r²SCAN+rVV10 predicts that Na3GaAs2 in Ibam has a hole effective mass along c of 0.77 m_e, a b-axis hole effective mass of 1.6 m_e and a mh* (∥ a) of 2.0 m_e.

HSE06 gives Cr2 Na3 S6 Sb1 in C2/m a calculated minimum direct band gap of 1.37 eV and a calculated band gap with SOC of 1.30 eV.

r²SCAN+rVV10 gives Mn2 Se3 Te1 in Pm a D(EF) of 0.34 per eV per atom.

r²SCAN+rVV10 predicts that Ba2 Ir1 N1 Se1 in P4/mmm has a 4p orbital population per Se atom (occupied states) of 5.3 and a DOS-weighted average of E − EF over occupied Se 4p states of -2.05 eV.

r²SCAN with spin–orbit coupling gives B2 Br8 Cs1 Na1 in P-3 a bandgap (r2SCAN, SOC included) of 5.09 eV.

r²SCAN+U gives Fe2 Mn1 O24 P6 Sb2 in R-3 a magnetic moment on the manganese atom of -4.43 μ_B and a magnetic moment on the iron atom of 4.05 μ_B.

r²SCAN predicts that Hf1 Ni2 Sb1 in P6₃/mmc has an unscreened Drude ħω_p of 3.37 eV, a smallest eigenvalue of the unscreened plasma frequency tensor of 2.07 eV, a lowest plasmon excitation energy of 15.25 eV, an absorptance averaged over the solar spectrum in the opaque limit of 51 %, a visible transmittance T_vis at a film thickness of 10 nm of 25 % and a hyperbolic bandwidth of 0.00 eV.

HSE06 predicts that Mg1 Ni3 O14 P4 in P2₁/c has a calculated minimum direct band gap of 5.34 eV.

r²SCAN gives YIr2Ga2 in I4/mmm a λ_dip (reflectance) of 440 nm and a R at the reflectance dip of 51 %.

r²SCAN gives Cs1 H4 K1 Zn1 in Cmcm an effective electron mass in the a direction of 0.49 m_e, a me* along c of 0.70 m_e and an electron effective mass along the b axis of 1.5 m_e.

HSE06 predicts that As1 Ge1 Se1 in Pnna has a calculated minimum direct band gap of 2.37 eV and a calculated band gap with SOC of 2.25 eV.

r²SCAN+rVV10 gives Br8 Ga2 Rb1 Tl1 in R-3 a mean atoms-in-molecules (AIM) charge on Rb of 0.88 e, a mean atoms-in-molecules (AIM) charge on Tl of 0.73 e, a mean atoms-in-molecules (AIM) charge on Ga of 1.40 e and a mean atoms-in-molecules (AIM) charge on Br of -0.55 e.

r²SCAN gives La1 Mg2 Zn1 in F-43m a partial DOS of La 5d states at EF per eV and La atom of 0.90, a partial DOS of La 4f states at EF per eV and La atom of 0.13 and a partial DOS of Zn 3d states at EF per eV and Zn atom of 0.009.

r²SCAN+rVV10 gives Fr1 H2 in C2/m a mean atoms-in-molecules (AIM) charge on Fr of 0.77 e and a mean atoms-in-molecules (AIM) charge on H of -0.39 e.

r²SCAN gives Co1 Rh1 Si2 Y1 in I-4m2 a real relative permittivity (n² − k²) at 633 nm of -3.1 and an imaginary dielectric function ε2(633 nm) of 14.

r²SCAN predicts that As1 Hf2 Sb1 in R3m has a mean atomic volume of 22 Å³ per atom.

r²SCAN gives Ag2 As1 Na1 O4 in I-42m a mean atomic volume of 15 Å³ per atom.

r²SCAN predicts that O6 Sc2 Sr3 in I4/mmm has a conduction-band density-of-states effective mass of 2.4 m_e, a conduction-band effective DOS at room temperature of 9.5e+19 per cm³, a splitting between the lowest and second-lowest conduction bands of 2.27 eV, a valence-band hole effective mass of 1.3 m_e, a density-of-states mass md* for holes of 2.4 m_e and a NV (300 K) of 9.5e+19 per cm³.

r²SCAN+rVV10 shifted to the HSE06 gap predicts that K3 Nd2 Se6 Tm1 in C2/m has an index of refraction at 589 nm for light polarized perpendicular to the ab-plane of 2.31, an index of refraction for b-polarized light (589 nm) of 2.50 and a refractive index for 589 nm light polarised parallel to the a-axis of 2.50.

r²SCAN with spin–orbit coupling predicts that F8 Na2 Zn3 in C2/m has a spin-splitting energy ΔE (VB) of 0.00 meV, a VB spin-splitting coefficient α of 0.00 eV Å, a SOC-induced conduction-band spin splitting of 0.00 meV and a CB spin-splitting coefficient α of 0.00 eV Å.

r²SCAN+U predicts that Mn3 Nb2 O9 Zn1 in P3c1 has a 2p orbital population per O atom (occupied states) of 5.0 and an O 2p-band center vs. VBM (occupied states) of -3.78 eV.

r²SCAN gives Ag4 Ba3 Ca2 in C2/m a mean atomic volume of 36 Å³ per atom.

r²SCAN gives Ba2 O3 Zn1 in C2/c a band gap pressure coefficient of 47.3 meV/GPa, a calculated bandgap volume deformation potential αV of -3.83 eV, a calculated volume deformation potential of the minimum direct band gap of -3.95 eV and a modulus of hydrostatic compression of 80.9 GPa.

r²SCAN+rVV10 gives Am1 I8 Sn3 in P3m1 a formation energy from the elements of -0.8 eV atom⁻¹.

r²SCAN gives Ag2 Pd2 Y3 in Cmmm a mean Y Bader volume of 16.6 Å³, a mean Pd Bader volume of 23.4 Å³ and a mean Ag Bader volume of 29.7 Å³.

r²SCAN+rVV10 shifted to the HSE06 gap predicts that Ac1 Ca1 Li1 Se3 in P2₁/m has a long-wavelength limit of the optical refractive index n∞ of 2.34, an optical dielectric constant of 5.47, a refractive index at 589 nm of 2.47, a double refraction at long wavelengths of 0.078, an optical birefringence at 589 nm of 0.097 and a direct absorption onset at α = 1 μm⁻¹ of 3.03 eV.

r²SCAN predicts that Au2 Ba1 Ga1 Zn1 in I-4m2 has a density of states at the Fermi level with spin-orbit coupling of 0.42 per eV per atom.

r²SCAN gives Co1 Pt1 Sc2 in Fm-3m an absorption cross section per particle volume (C_abs/V) for a small sphere immersed in water, 400 to 700 nm of 19 μm²/μm³ and an absorption cross section per particle volume (C_abs/V) for a small sphere immersed in water, 700 to 1350 nm of 7.1 μm²/μm³.

r²SCAN gives Ca1 F3 H1 in Cmce a hull distance of 20 meV/atom, an E_coh of 4.62 eV atom⁻¹ and a crystal density of 3.07 g/cm3.

Measurements on Rh1 Te2 (Pa-3) find a volume of 22.27 Å³/atom (diffraction). r²SCAN gives Rh1 Te2 in C2/m a mean atomic volume of 24 Å³ per atom.

r²SCAN gives Al10 Ca1 Fe2 in Cmcm a ħω_p of 2.21 eV, a root-mean-square Fermi velocity of 4.13 ×10⁵ m/s, a product of resistivity and mean free path of 49.3 ×10⁻¹⁶ Ω m², a minimum plasma frequency of 2.11 eV, a largest intraband plasma frequency of 2.30 eV and a figure of merit ρλ along the optimal transport axis of 48.4 ×10⁻¹⁶ Ω m².

r²SCAN predicts that Au1 Zn4 in I4/m has a density of states at the Fermi level with spin-orbit coupling of 0.23 per eV per atom.